Computed values

AuCu3-type YPd3 / r2SCAN / formation energy: -0.88 eV/atom [experiment: formation enthalpy -316 kJ/mol (direct synthesis calorimetry)]
Cs3NdTe3 (C2/m, No. 12), no spin / PBE / volume: 57.0 Å³/atom